Q: What does PBE give for a (010)-oriented monoclinic YLiO2 surface (12.2 Å thick film) (remark: doubtful: it includes the strain energy of another functional's geometry)?
A: The E_surf is 1.35 J m⁻².

Task: estimate the LAK result for the (110) surface of GdVO4 [I41/amd] (5.1 Å film).
Answer: maximum site-projected spin moment 6.703 μ_B

Q: What does MACE-MPA-0 (machine-learned potential) give for AlNb2C MAX phase?
A: The ΔH_f is -0.57 eV atom⁻¹.

Q: What does PET-MAD-S 1.6+D3(BJ) (machine-learned potential) give for Ga2AlB3P6 [Cm]?
A: The Hill-averaged shear modulus G_H is 79.89 GPa, the Young's modulus (Voigt–Reuss–Hill average) is 192.6 GPa, the highest Γ-point phonon frequency of the simulation cell is 724.0 1/cm, the mixing energy relative to GaBP2 and AlBP2 in the R3m structure is -0.036 meV per atom, the Voigt-Reuss-Hill Poisson ratio ν_VRH is 0.205 and the empirically estimated Vickers hardness is 12.06 GPa.

Task: estimate the MACE-MPA-0 (machine-learned potential) result for a (100)-oriented FeSeS surface [Pmn2_1] (5.2 Å thick film).
Answer: E_surf 0.98 J m⁻²

Q: What does PET-OMat-S (machine-learned potential) give for a sheet of CdNi3O4 (remark: doubtful: the cell and its end members may not have kept one structure)?
A: The mixing enthalpy ΔH_mix with respect to NiO and CdO in the same 2D structure is 47.21 meV per atom.

Task: estimate the MS2 result for neutral Mo_i in MoSiC2 [R3m] (28 atoms per supercell, pure elements as reference) (remark: doubtful: it includes the strain energy of another functional's geometry).
Answer: formation energy E_f 2.61 eV

Task: estimate the r²SCAN result for Na2TaNbO6 [R3].
Answer: calculated widest band gap in the vicinity of the Fermi level 3.194 eV and calculated ε(lowest unoccupied) − ε(highest occupied) 3.194 eV

Task: estimate the LDA (VWN) result for a (001)-oriented TiN surface (4.2 Å thick film).
Answer: mean density of states in a window of roughly ±0.2 eV centred on E_F 0.535 states/eV per atom

Task: estimate the PBEsol result for neutral V_Mn in MnS [R-3m] (in the manganese-rich limit, using a cell of 28 atoms).
Answer: formation energy E_f 0.62 eV

Task: estimate the HSE06 result for a neutral Te-on-Se antisite (3-fold site) in a sheet of ScSb3Se2Te4 (20-atom cell) (remark: doubtful).
Answer: conduction band minimum below the vacuum level 3.89 eV

Q: What does PBE give for ordered Cd0.5Hg0.5Te [R3m]?
A: The unit-cell edge length a is 4.697 Å, the lattice parameter c is 22.96 Å, the calculated density is 6.451 g/cm³, the mean distance to the closest neighbouring atom is 2.872 Å and the minimum nearest-neighbour distance is 2.870 Å.

Q: What does HSE06+D3(BJ) give for Y2ScGaN4 [R3m]?
A: The calculated smallest valence-to-conduction band gap at the same k-point is 2.401 eV.

Q: What does HSE06 give for a (11-20)-oriented ZnSiCS surface [R3m] (9.9 Å thick film)?
A: The conduction band minimum below the vacuum level is 3.58 eV.

Q: What does PBE give for the (100) surface of tetragonal LaOCl [P4/nmm] (6.2 Å film)?
A: The conduction band minimum below the vacuum level is 1.66 eV.

Task: estimate the PBEsol result for a (100)-oriented beta-Ag2Se surface (4.5 Å thick film).
Answer: E_surf 0.34 J m⁻²

Experimentally, GaN (P63mc) has a volume of 11.52 Å³/atom (diffraction).
Task: estimate the PBEsol result for GaN.
Answer: cell volume per atom 11.4 Å3/atom

Q: What does RPBE give for a (11-20)-oriented LuY2LaO6 surface [P3m1] (3.7 Å thick film) (remark: doubtful: it includes the strain energy of another functional's geometry)?
A: The E_surf is 0.94 J m⁻².

As measured, unstrained WSe2 (2H, P63/mmc) has a band gap of 1.2 eV.
Q: What does r2SCAN0 give for 2H-WSe2 [P63/mmc] (under +0.8% of biaxial strain in the (0001) plane)?
A: The calculated widest band gap in the vicinity of the Fermi level is 2.188 eV and the calculated ε(lowest unoccupied) − ε(highest occupied) is 2.188 eV.

Task: estimate the AM05 result for a neutral Cu interstitial in CaCN2 [R-3m] (32-atom cell, from the pure elements) (remark: doubtful: it includes the strain energy of another functional's geometry).
Answer: formation energy E_f 3.66 eV

In experiments on MnP (Pnma), the volume is 12.34 Å³/atom (diffraction).
Task: estimate the PBEsol result for MnP [Pnma].
Answer: cell volume per atom 11.6 Å3/atom

Q: What does r2SCAN+rVV10 give for a sheet of SnNbS2Se2 [Cm] (layer number N = 1)?
A: The mean density of states in a window of roughly ±0.2 eV centred on E_F is 0.420 states/eV per atom.

Q: What does r²SCAN give for Ta_Zr (site 1 of 2) in MoZr4C5 [R-3m] (1/12 substitution)?
A: The mean density of states in a window of roughly ±0.4 eV centred on E_F is 0.221 states/eV per atom.

Q: What does PET-OMAD-S (machine-learned potential) give for Ta2HfSi6 [C222]?
A: The softest optical mode frequency at q = 0 (negative if unstable) is 102.3 1/cm.

Q: What does PBEsol give for a (001)-oriented NbGaSi2 surface [P2_1] (5.0 Å thick film)?
A: The E_surf is 1.07 J m⁻².

Task: estimate the PBE result for a (001)-oriented delta′-Ti2N surface (11.1 Å thick film).
Answer: workfunction 3.54 eV

Q: What does HSE06@PBE give for neutral Ge_Si (site 2 of 2) in GeSi2N4 [P2_1/m] (28-atom supercell)?
A: The calculated widest band gap in the vicinity of the Fermi level is 4.952 eV and the calculated ε(lowest unoccupied) − ε(highest occupied) is 4.952 eV.

Task: estimate the PBEsol result for the (110) surface of TaNbRu2 [P4/mmm] (6.4 Å film).
Answer: E_surf 2.64 J m⁻²

Task: estimate the optB88-vdW result for a (11-20)-oriented BeGeAs2 surface [R3m] (9.7 Å thick film).
Answer: ionisation energy 5.27 eV

Q: What does rVV10 give for a (010)-oriented VTa2CN2 surface [Amm2] (17.8 Å thick film)?
A: The calculated band gap is 0.00 eV.

Q: What does r²SCAN give for Bi_Si in GeSi2O6 [C2] (1/8 substitution)?
A: The M_tot per cell is 1 μ_B and the maximum site-projected spin moment is 0.301 μ_B.

Task: estimate the PBE result for L12 Cu3Pd [Pm-3m].
Answer: mean density of states in a window of roughly ±0.2 eV centred on E_F 0.378 states/eV per atom and average Fermi velocity 6.232 10⁵ m/s